First-principles data

Calculations on ScGaS3 (P3m1, no. 156) with DFT (LDA) yield a calculated min. direct gap of 1.088 eV.
With GW (G₀W₀@PBEsol), we obtain for layered LiCoO2 a calculated min. direct gap of 1.848 eV.
With GFN1-xTB (tight binding), we obtain for SnSi2Ge3 (P3m1, no. 156) (-2.4% biaxial strain in (11-20), no Poisson relaxation) an elastic strain energy of 15.40 meV per atom and a half-trace of the in-plane stress tensor (compression negative) of -4.352 GPa.
With HSE06+D3(BJ), we obtain for ordered In0.5Al0.5N (Cm, no. 8) (-1.5% axial strain in the [100] direction) a calculated bandgap energy of 2.48 eV. Experiment gives In0.5Al0.5N (alloy, wurtzite, P63mc) an optical gap of 2.56 eV (film, sputtered on sapphire, degenerate n-type 10^20-10^21 cm-3, Burstein-Moss shifted).
Calculations on 2H-Si0.5Ge0.5 with DFT-r2SCAN (remark: doubtful: it includes the strain energy of another functional's geometry) yield a total energy with respect to the P-3m1 structure of 1.49 meV per atom.
Calculations on Ru4Ir (P-3m1) with r2SCAN+rVV10 yield a density of states N(E) averaged over approximately E_F ± 0.2 eV of 0.771 states/eV per atom.
Calculations on TiMoSe2Te2 (P3m1, no. 156) with DFT-PBEsol (remark: doubtful) yield a density of states N(E) averaged over approximately E_F ± 0.2 eV of 0.310 states/eV per atom.
With WC, we obtain for Ru2Nb3C2N3 (Amm2, no. 38) a density of states N(E) averaged over approximately E_F ± 0.2 eV of 0.431 states/eV per atom.
With DFT (LDA), we obtain for MnCoSe (F-43m) a density of states N(E) averaged over approximately E_F ± 0.2 eV of 0.548 states/eV per atom, a mean Fermi speed of 2.941 10⁵ m/s, a spin polarization P close to the Fermi level of 99.06 % and a highest spin magnetic moment among all atomic sites of 3.648 μB.
With PBE0@PBE, we obtain for wolframite-type MgWO4 (P2/c, no. 13) (+1.6% equibiaxial strain in (100)) a calculated bandgap energy of 5.77 eV. Measurements on MgWO4 (P2/c) find an optical gap of 4.17 eV (at an unstated temperature, by ultraviolet–visible spectroscopy, on a sample made by solid-state reaction).
Calculations on 1T-HfS2 (P-3m1) with DFT (LDA) yield a volume of 20.6 Å³ per atom.
With DFT-PBE, we obtain for Na2CO3 (C2/m) a volume of 12.0 Å³ per atom. When it is measured, the volume is 11.56 Å³/atom (295 K, diffraction).
With DFT-r2SCAN, we obtain for L12-ordered Au3Cu (+2% axial strain along [001] at fixed cross-section) a softest optical mode frequency at q = 0 (negative if unstable) of 72.58 cm^-1.
Calculations on Ge2Si (I-4m2, no. 119) (+2% equibiaxial strain in (110)) with DFT-r2SCAN yield a strain perpendicular to the (110) plane of -1.403 %.
Calculations on TaSiC2 (P3m1, no. 156) (+1% equibiaxial strain in (0001)) with DFT-PBE yield a volume of 12.6 Å³ per atom.
Calculations on Mg3ZnCd2S3Se3 (Cm, no. 8) (+3% axial strain in the [010] direction) with DFT-PBE yield a m_e* of 0.16 mₑ.
With DFT-PBEsol, we obtain for PtFe (C2/m, no. 12) a mean bond length between the Pt site and its 12 nearest neighbours of 2.685 Å.
With DFT-r2SCAN, we obtain for CaCdSi2O6 (C2/c, no. 15) a static ε_r of 8.9.
With WC, we obtain for Au4V2O7 (P-3m1, no. 164) (remark: doubtful: it includes the strain energy of another functional's geometry) a formation energy per atom of -0.75 eV/atom.
Calculations on AlNi (P4/mmm) (on the lattice of AlCu) with DFT-PBEsol yield a v_t (polycrystal) of 3.120 km/s and a θ_D from elastic constants of 440.9 K.
Calculations on BaPbSr2Hf4O12 (I4/mmm, no. 139) (+0.5% equibiaxial strain in (001)) with DFT-PBE yield a calculated bandgap energy of 3.47 eV.
Calculations on NbWO4 (Cmmm) with DFT-PBE yield a volume of 11.7 Å³ per atom.
With DFT-PBEsol, we obtain for Sr2VReO6 (Fm-3m, no. 225) a unit-cell parameter a of 7.748 Å, a ρ of 7.260 g/cm³ and a nearest-neighbor distance averaged over all atoms of 2.086 Å.
Calculations on ordered Sr0.5Ca0.5SnO3 (P4/mmm, no. 123) with DFT-PBEsol yield an elastic constant C33 of 313.8 GPa, an elastic constant C44 of 72.06 GPa, a Poisson's ratio from the Hill-averaged bulk and shear moduli of 0.266, a longitudinal sound speed in the polycrystalline material of 6.915 km/s, a v_t (polycrystal) of 3.904 km/s and a θ_D from elastic constants of 546.7 K.